First-principles data

Crystal & Symmetry & System & Theory & Remark & Result & experiment \\
\hline
Ti3RuCN3 & Pmm2 & - & SevenNet-l3i5 (machine-learned potential) & - & average volume per atom 9.9 Å³/atom & - \\
SrRuNi & Imma & - & SevenNet-0 (machine-learned potential) & - & compression modulus 101 GPa & - \\
Nb3S2 & I4/mmm & - & HSE06+D3(BJ) & doubtful: this method may have relaxed the cell to another structure than the given one & density of states within about 0.2 eV of the Fermi energy 0.342 states/eV per atom & - \\
LiInGe2O6 & #146 & - & hybrid DFT (HSE06) & - & theoretical electronic band gap 3.73 eV & - \\
La2PdGa & #123 & - & DFT (PBEsol) & - & c13 60.52 GPa; c33 77.89 GPa; c44 18.66 GPa; intraband plasma frequency ωp (isotropic average) 3.642 eV; Drude plasma frequency for light polarized in the basal plane 3.665 eV; Drude ħω_p (c-axis component) 3.594 eV & - \\
Cr3Si-type Nb3Si & - & +1% uniaxial deformation along [110] & WC & - & density of states within about 0.2 eV of the Fermi energy 1.365 states/eV per atom & - \\
BaCu2GeSe4 & #23 & biaxially strained by +0.75% in the (001) plane & PET-MAD-S 1.6+D3(BJ) (machine-learned potential) & - & average volume per atom 25.4 Å³/atom & - \\
Co6Zn3Sn2Pb & Immm & - & MACE-MPA-0 (machine-learned potential) & - & compression modulus 142 GPa & - \\
MgCd2S3 & P-3m1 & - & DFT-LDA & - & average volume per atom 18.5 Å³/atom & - \\
B2 MnPd & #221 & biaxially strained by -2% in the (110) plane & HISS & not the ground state & average volume per atom 15.5 Å³/atom & unstrained MnPd (Pm-3m): volume = 15.63 Å³/atom (diffraction) \\
PdGe2 & #58 & - & r2SCAN+rVV10 & - & E_form -0.20 eV per atom & - \\
NiAgBi4 & #123 & - & hybrid DFT (HSE06) & without LO-TO splitting & maximum zone-center phonon frequency (no LO-TO splitting) 109 cm⁻¹ & - \\
zinc-blende gallium arsenide & #216 & - & DFT (PBEsol) & - & κl,avg (300 K) 37.65 W m-1 K-1; mean κ_lat of the monoisotopic crystal at T = 300 K 38.43 W m-1 K-1 & thermal conductivity = 0.46 W/(cm K), or 46 W/(m K) (high resistivity) \\
SrLaAg2Ga2 & #164 & +1.2% uniaxial deformation along [11-20] & DFT (r2SCAN) & - & lowest zone-centre optic mode frequency (negative when imaginary) 68.56 cm⁻¹ & - \\
Rb2TlKH4 & #65 & - & AFQMC & - & E_coh 1.812 eV per atom & - \\
BeAg2GeTe3Se & #1 & - & DFT (r2SCAN) & - & average volume per atom 27.2 Å³/atom & - \\